Within DD-RSH-CAM with spin-orbit coupling, CaCd2Se3 (space group Cc) is found to have a theoretical DD-RSH-CAM minimum direct gap minus fundamental gap of 0.00 eV.
Within r2SCAN meta-GGA, the (11-20) surface of Fe3Co4Ge (space group R-3m) is found to have a surface energy σ of 2.34 J m⁻².
Y2SiP (space group Cmcm) was studied in r²SCAN+rVV10, where its magnetization M equals 0.00 μB per atom.
Within r2SCAN meta-GGA, BiRu2O7 (space group I212121) is found to have a maximum local magnetic moment of 1.12 Bohr magnetons, a saturation magnetization of 0.00 T, a magnitude of the spin polarization at the Fermi level of 0.00 % and an energy by which FM order is favored over the best competing order of -63 meV per magnetic atom.
Within Boltzmann equation in r²SCAN, with Te's mass set to 32.1, ordered CuInTe0.5S1.5 (space group C2) (temperature: 300, mass of: Te, mass: 32.1) is found to have a relative coherence contribution to the lattice thermal conductivity at 300 K (BTE, r2SCAN, one element's mass changed) of 1.79 %, a relative weight of four-phonon processes in the scattering of heat-conducting phonons at 300 K after changing the mass of one atomic species (r2SCAN Boltzmann transport) of 19.5 %, a Λ50 at 300 K (phonon BTE, r2SCAN, mass of one element changed) of 140.8 nm, a κph,a (300 K, r2SCAN BTE, modified mass for one atomic species) of 7.03 W/mK, a κl,b (300 K, BTE, r2SCAN, mass substitution on one element) of 6.60 W/mK and a r²SCAN Boltzmann transport lattice thermal conductivity κ_lat along c at 300 K with an artificial mass for one element of 7.23 W/mK.
FeSi-type RuSi was studied in an optimally tuned hybrid with spin-orbit coupling, where its theoretical electronic band gap equals 0.28 eV. Experiment gives RuSi (P213) a band gap of 0.26 eV (electrical transport).
The (10-10) surface plane of SbTe2 (space group P-3m1) was studied in r²SCAN+rVV10, where its surface energy σ equals 0.26 J m⁻².
Within Boltzmann equation in r²SCAN, ordered CdSn0.5Ge0.5P2 (space group I-4) is found to have a relative coherence contribution to the lattice thermal conductivity at 300 K (BTE, r2SCAN) of 0.38 %, a κL,max/κL,min (r2SCAN, 300 K) of 1.08, a lowest directional κL at 300 K (r2SCAN) of 12.96 W/mK, a mean fractional phonon linewidth ⟨Γ/ω⟩ at T = 300 K from r²SCAN of 0.6 % and a r2SCAN BTE lattice thermal conductivity at 300 K, averaged over x, y and z of 13.63 W/mK.
Within r2SCAN meta-GGA, the (001) surface plane of Ba3Lu2O6 (space group I4/mmm) is found to have an ionisation energy of 4.18 eV.
Ca3Al2O6 (space group R-3) was studied in r²SCAN+rVV10 with independent particles and HSE06's gap, at 589 nm, where its birefringence at 589 nm (if below the direct band gap) equals 0.019 and its refractive index at 589 nm (for photon energies below the direct gap) equals 1.73.
Within HSE06 hybrid DFT, ordered HgSn0.5Si0.5P2 (space group I-4) is found to have a theoretical Eg (direct) of 1.20 eV, a theoretical energy gap including spin-orbit interaction of 1.19 eV, a D_calc of 6.03 g/cm³ and a decomposition energy (negative if stable) of 7 meV/atom.
Li3As (space group P63/mmc) was studied in HSE06 hybrid DFT, where its volume per atom equals 15.8 Å3/atom. In the lab, Li3As (P63/mmc) shows a volume of 16.27 Å³/atom (diffraction).
Within r2SCAN meta-GGA, Mo12NiSi3 (space group Pmmm) is found to have a shear modulus G of 139 GPa and a modulus of elasticity in tension of 354 GPa.
The (100) surface plane of beta-NaAlO2 was studied in r2SCAN meta-GGA, where its surface energy σ equals 1.42 J m⁻².
Within r2SCAN meta-GGA, BaYCd4 (space group P6/mmm) is found to have a coherence length ξ of the defect-free superconductor calculated with the r2SCAN functional of 612 nm, a r2SCAN London penetration depth λL in the clean limit of 75 nm, a λep⟨(ħω)²⟩ of 49.9 meV² and an ω_log (r2SCAN) of 7.9 meV.
HfCoGa (space group P-62m) was studied in r2SCAN meta-GGA, where its volume per atom equals 15.1 Å3/atom.
Within r2SCAN meta-GGA, Pt5Ge (space group C2/m) is found to have a bulk modulus B0 of 232 GPa.
GeBrF (space group Pnma) (wavelength: 200, thickness: 2000, diameter: 50, bias: 3, gap: HSE06, bands: semilocal) was studied in HSE06, with r²SCAN's spin-orbit correction, where its theoretical band gap energy Eg of the photodiode material equals 3.91 eV.
Ag3Ga(PO4)2 (space group C2/m) was studied in r2SCAN meta-GGA, where its theoretical electronic band gap equals 2.00 eV.
Within HSE06 hybrid DFT, InNbO3 (space group Fd-3m) is found to have a volume per atom of 14.7 Å3/atom.
Within r2SCAN meta-GGA, SrZn2Sb2 (space group I4/mmm) is found to have a D_calc of 5.83 g/cm³, a decomposition energy (negative if stable) of 86 meV/atom, a cohesive energy of 2.49 eV/atom and a DOS at EF of 0.03 per eV per atom.
Within r2SCAN meta-GGA, breathing pyrochlore CuInCr4S8 (remark: without scattering by spins) is found to have a κ_lat along the a axis at 300 K from the phonon Boltzmann equation in r2SCAN of 12.54 W/mK, a κph(300 K) parallel to b from the Peierls–Boltzmann equation at the r²SCAN level of 12.54 W/mK, a κph ∥ c (300 K, BTE, r2SCAN) of 12.54 W/mK, a lattice contribution to the thermal conductivity at 300 K (directional average, single isotope per element, r2SCAN + BTE) of 12.65 W/mK and a r2SCAN-BTE phonon thermal conductivity at 300 K, maximised over all directions of 12.54 W/mK.
Within HSE06+D3, ZnCN2 (space group I-42d) is found to have a magnetization M of 0.00 μB per atom.
Ba4ZrO6 (space group R-3c) (temperature: 900, bands: hse06, doping: 19) was studied in Boltzmann transport at a constant relaxation time (r²SCAN's bands fitted to HSE06's, with spin-orbit coupling), where its thermopower at n = 10¹⁹ cm⁻³ and T = 900 K within the constant scattering time approximation equals -613 μV/K, its conductivity mass of electrons (n = 10¹⁹ cm⁻³, T = 900 K) equals 5.95 mₑ, its Nv*K* for 10¹⁹ electrons/cm³ at T = 900 K equals 0.5, its (S²σ)_max for electron doping (CRTA, τ = 10 fs, T = 900 K) equals 20.9 μW/(cm K²), its peak thermoelectric power factor (PF) for electrons along the most favorable axis at 900 K with a constant relaxation time of 10 fs equals 22.0 μW/(cm K²) and its best-to-worst-axis S²σ ratio at 900 K, at the electron concentration that maximises the best-axis S²σ equals 1.1.
Within r²SCANh, CuGaTeSe (space group Cc) is found to have a volume per atom of 24.4 Å3/atom.
Within r2SCAN meta-GGA, the (001) surface plane of NaBa3O2 (space group P21/m) is found to have a work function Φ of 2.19 eV.
Zn2Si3O8 (space group P4332) was studied in HSE06 hybrid DFT, where its theoretical electronic band gap equals 6.13 eV.
Within r²SCAN+U, NdCu3Ga4O12 (space group Im-3) is found to have a formation energy of -1.79 eV/atom.
Within linear response in PBEsol, Sc2TiN3 (space group I4/mmm) is found to have an electron-phonon coupling strength of 0.39.
Pd13Te2 (space group P-1) was studied in Meep, on r²SCAN, where its dense-line contrast of the mask equals 96.1 % and its mask-induced best-focus difference between two pitches equals 8.2 nm.
Ga2GeO5 (space group Pnnm) was studied in HSE06 hybrid DFT, where its magnetization M equals 0.00 μB per atom.
Within r2SCAN meta-GGA, ZnGeAsP (space group Cc) (temperature: 300) is found to have a r2SCAN-BTE phonon thermal conductivity at 300 K, maximised over all directions of 23.88 W/mK, a lattice contribution to the thermal conductivity at 300 K (directional average, single isotope per element, r2SCAN + BTE) of 23.40 W/mK, a 4-phonon to total scattering rate ratio for heat-carrying modes (phonon BTE, r2SCAN, 300 K) of 8.0 %, a cutoff MFP giving half of the total lattice thermal conductivity at 300 K by the BTE with the r2SCAN meta-GGA of 264.3 nm, a κ_lat along the a axis at 300 K from the phonon Boltzmann equation in r2SCAN of 22.60 W/mK and a κph(300 K) parallel to b from the Peierls–Boltzmann equation at the r²SCAN level of 21.13 W/mK.